Computed values

| Crystal | Space group | System | Functional | Remark | Result | lab value |
|---|---|---|---|---|---|---|
| Cr2Se2Te | - | sheet, two layers, turned 180°, Te over Cr | rev-vdW-DF2 | - | net magnetic moment μ 1.21 Bohr magnetons per atom | - |
| AlInGa2SbAs3 | P3m1 | (3,3) superlattice | SevenNet-0+D3(BJ) (machine-learned potential) | - | Debye temperature derived from elastic moduli 215.7 K | - |
| Ti$_2$Te$_2$P | - | 2D sheet, two monolayers in the same orientation, tellurium above phosphorus | LDA | - | D(E) averaged from about 0.2 eV below to about 0.2 eV above E$_F$ 0.471 states/eV per atom | - |
| TiNbCuRuAl$_4$ | Pmm2, orthorhombic | superlattice with a 1 + 1 repeat | PBEsol | - | calculated VBM–CBM gap 0.00 eV | - |
| Zn$_4$S$_2$TeSe | P$\bar{4}$m2, tetragonal | superlattice with a 1 + 1 repeat | PET-OMat-S (machine-learned potential) | - | C44 35.36 GPa | - |
| PdPtNi$_2$Ge$_4$ | Pm, monoclinic | superlattice with a 1 + 1 repeat | PBE | - | D(E) averaged from about 0.4 eV below to about 0.4 eV above E$_F$ 0.324 states/eV per atom | - |
| Mn$_6$ZnHgCN | P4/mmm, tetragonal | superlattice with a 2 + 2 repeat | PBE | - | average volume per atom 12.3 Å3/atom | - |
| Rb$_2$Li$_2$SeS | P2$_1$/m, monoclinic | superlattice with a 2 + 2 repeat | r²SCAN | - | heat of formation -1.40 eV atom⁻¹ | - |
| rutile tin dioxide | - | - | rigid-ion Morse (force field) | - | average volume per atom 12.0 Å3/atom | volume = 11.92 Å³/atom (diffraction) |
| Na$_2$TaNbO$_6$ | Pmm2, orthorhombic | superlattice with a 1 + 1 repeat | r²SCAN | - | mean bond length at the Ta site for 6-fold coordination 1.983 Å | - |
| In3GaSe2S2 | P3m1 | - | PBE+D3(BJ) | - | CBM effective mass 0.11 m_0 | - |
| ordered Mg$_2$Si$_{0.5}$Ge$_{0.5}$ | P4/mmm, tetragonal | superlattice with a 1 + 1 repeat | r²SCAN | - | calculated VBM–CBM gap 0.32 eV | - |
| Ti$_2$TaNbSi$_2$Ge$_2$ | Pmm2, orthorhombic | superlattice with a 1 + 1 repeat | AM05 | - | D(E) averaged from about 0.4 eV below to about 0.4 eV above E$_F$ 0.504 states/eV per atom | - |
| WSeTe | - | 2D sheet, bilayer, one layer rotated by 180°, Te directly above W | PBE+D3(BJ) | - | binding energy per unit area between the two layers 0.600 J m-2 | - |
| InGaSTe | - | sheet | PBE+D3(BJ) | - | cell length a 3.986 Å; average nearest-neighbor distance ⟨d$_{NN}$⟩ 2.601 Å; vertical height h between the lowest and highest atoms 5.076 Å | - |
| ZrTi | P-6m2 | 3 + 3 superlattice | PBEsol | - | ρλ along the c-axis 25.33 10⁻¹⁶ Ω m² | - |
| Sb2SSeTe | - | 2D form | PET-OMAD-S+D3(BJ) (machine-learned potential) | - | heat of formation -0.12 eV atom⁻¹ | - |
| InGaSeTe | - | 2D sheet, untwisted bilayer, Se facing a hollow of the other layer | rev-vdW-DF2 | doubtful | ionization potential 4.94 eV | - |
| cubic barium chloride | - | - | PET-MAD-S 1.6 (machine-learned potential) | - | average volume per atom 32.9 Å3/atom | volume = 32.95 Å³/atom (diffraction) |
| BiTeF | P6$_3$mc, hexagonal | - | GW (G0W0@PBE) | doubtful: differences from other cells or methods may come from unequal k-meshes, smearings or other settings | calculated VBM–CBM gap 1.73 eV | - |
| In4P2SbAs | P-4m2 | 1 + 1 superlattice | r²SCAN | doubtful: the gap is so narrow that the bands may be inverted | m$_h$* (harmonic average over directions) 0.058 m_0 | - |
| CdHg2Zn3Se3S3 | Cm | 1 + 1 superlattice | Stillinger-Weber (force field) | - | average volume per atom 23.7 Å3/atom | - |
| Ga$_3$AlSb$_2$As$_2$ | Pmm2, orthorhombic | superlattice with a 2 + 2 repeat | r²SCAN | - | average volume per atom 25.8 Å3/atom | - |
| Ta$_3$Nb$_3$C$_2$N$_4$ | Pmm2, orthorhombic | superlattice with a 1 + 1 repeat | LDA | - | D(E) averaged from about 0.4 eV below to about 0.4 eV above E$_F$ 0.373 states/eV per atom | - |
| ordered Cd$_{0.5}$Zn$_{0.5}$O | P3m1, trigonal | - | PBEsol | - | average volume per atom 13.9 Å3/atom | - |
| ordered InP$_{0.5}$Sb$_{0.5}$ | P$\bar{4}$m2, tetragonal | - | PBE | - | cell length a 4.450 Å; c-axis length 6.308 Å; D$_{calc}$ 5.083 g/cm³; average nearest-neighbor distance ⟨d$_{NN}$⟩ 2.685 Å; mean bond length at the Sb site for 4-fold coordination 2.822 Å | - |
| CoPtAl$_2$ | P2$_1$, monoclinic | - | PET-OMat-S (machine-learned potential) | - | heat of formation -0.73 eV atom⁻¹ | - |
| GaInNAs | P3m1, trigonal | - | PET-OMat-S (machine-learned potential) | - | bulk modulus K 67 GPa | - |
| Ti$_2$AlN | P6$_3$/mmc, hexagonal | - | MACE-MPA-0 (machine-learned potential) | - | average volume per atom 13.2 Å3/atom | - |
| FeB-type hafnium monosilicide | - | - | r²SCAN | - | D(E) averaged from about 0.4 eV below to about 0.4 eV above E$_F$ 0.252 states/eV per atom | - |
| ordered Sc$_{0.5}$Al$_{0.5}$N | P3m1, trigonal | - | B3PW91 | - | calculated VBM–CBM gap 4.95 eV | - |
| NaBiTeSe | P3m1, trigonal | superlattice with a 4 + 4 repeat | HSE06 | - | calculated VBM–CBM gap 1.15 eV | - |